Computed values

r²SCAN predicts that SrLaMnTaO6 (Pc, #7) has a heat of formation of -3.18 eV atom⁻¹.

learned potential, on a structure that it relaxed and DFT didn't gives the (100) face of Hf3Zr6N (Cmc21, #36) (slab: large) a MLIP adsorption energy of F (MLIP-relaxed structure, no DFT relaxation) of -2.396 eV.

r²SCAN gives VFeAs2 (Pmc21, #26) a heat of formation of -0.35 eV atom⁻¹.

r²SCAN predicts that the (102) face of Ir2TaGa (P4/mmm, #123) has a workfunction of 5.00 eV.

r²SCAN predicts that YPdZn (Pnma) has a mass density of 7.44 g/cm³, an energy relative to the most stable decomposition products of -40 meV per atom, an atomization energy per atom of 4.00 eV atom⁻¹ and a total density of states (TDOS) at E_F of 0.47 per eV per atom.

the study of doping limits (r2SCAN, against HSE06's band edges) gives ordered Ga0.5Al0.5P (P-4m2, #115) an n-type doping limit below the conduction band minimum of -0.50 eV, a p-type Fermi-level pinning energy above the valence-band maximum of -0.27 eV and a lower of the two doping limits, each measured into the gap from its band edge of -0.50 eV.

r2SCAN+rVV10 gives olivine-type Ca2SiSe4 a heat of formation of -1.54 eV atom⁻¹.

r2SCAN+rVV10 gives Zn3Cr3O8 (R-3m, #166) a heat of formation of -2.11 eV atom⁻¹.

r²SCAN predicts that ScCoSi (Pnma, #62) has a root-mean-square Fermi speed ⟨v_F²⟩^(1/2) of 1.69 10⁵ m/s, a plasma frequency along the a axis of 1.14 eV, a plasma frequency along the b axis of 1.52 eV and a plasma frequency ω_p along c of 1.27 eV.

Experiment gives Cs2AgNbSe4 (Fddd) a volume of 34.89 Å³/atom (diffraction). r2SCAN+rVV10 gives Cs2AgNbSe4 (Fddd) a volume of 34.5 Å³ per atom.

r2SCAN+U gives iron(III) antimonate (Cmmm, #65) a max. atomic moment of 4.03 Bohr magnetons, a magnetisation μ_0M of 0.00 T and an energy gain of the FM state over the most stable alternative spin configuration of -30 meV per magnetic atom.

r2SCAN+rVV10 gives LaGaSn (P3m1, #156) an elongation ratio of the Wulff shape of 1, a flatness of the minimum-surface-energy crystal shape of 1.015, a percentage of total facet area from the dominant form in the equilibrium morphology of 37 %, a mean specific surface energy of the Wulff polyhedron of 1.01 J m⁻², an energy of formation for a particle 5 nanometres in size of -0.615 eV atom⁻¹ and a sphericity (Wulff construction) of 0.94.

r²SCAN predicts that Zr3InS (Cmcm) has a bulk modulus B of 119 GPa.

evGW0 from r2SCAN gives ScInS3 (Cmc21) a minimum direct band gap (evGW0) of 3.49 eV.

r²SCAN predicts that Ca2CdS3 (Fdd2, #43) has an electron density-of-states effective mass of 0.37 m₀, a density of states effective mass of holes m_dh of 11.37 m₀, a smallest splitting between the lowest and next conduction bands near the conduction band minimum of 0.61 eV, a smallest principal value of the conduction-band effective mass tensor of 0.35 m₀, a maximum directional electron effective mass of 0.40 m₀ and a splitting between the spin-up and spin-down conduction band minima of 0.00 eV.

r²SCAN predicts that Co4Rh (I4/m, #87) has a heat of formation of -0.02 eV atom⁻¹.

r²SCAN gives the (131) face of Pt3Si2 (Cmcm, #63) a γ_surf of 1.39 J m⁻².

r2SCAN+rVV10 predicts that Cs2Ag12Te7 (P-3, #147) has a total magnetic moment per atom of 0.00 μB per atom.

r²SCAN gives the (101) face of Y2AlS (Cmcm, #63) a γ_surf of 0.90 J m⁻².

r2SCANh gives LuMg24Al15N32 (P1) a calculated VBM–CBM gap of 3.97 eV.

Experimentally, BiTaO4 (P-1) has a band gap of 3.06 eV (powder, UV-vis diffuse reflectance). DD-RSH-CAM with spin-orbit coupling predicts that beta-bismuth tantalate has a calculated VBM–CBM gap of 4.50 eV.

RPBE gives the (112) face of ordered Fe3Sn0.5Ge0.5 (P4/mmm, #123) (remark: relaxed again to a c axis 13% shorter than its try's) an O adsorption energy (RPBE) of -0.497 eV.

G0W0 with spin-orbit coupling predicts that RbIrS2 (R-3m, #166) has a calculated VBM–CBM gap of 2.18 eV.

G₀W₀@r2SCAN (with r2SCAN's spin-orbit coupling added) predicts that Sr2Bi2S5 (Pnma, #62) has a minimum vertical band gap from one-shot GW with spin-orbit coupling of 1.63 eV and a calculated G0W0+SOC direct–fundamental gap difference of 0.00 eV.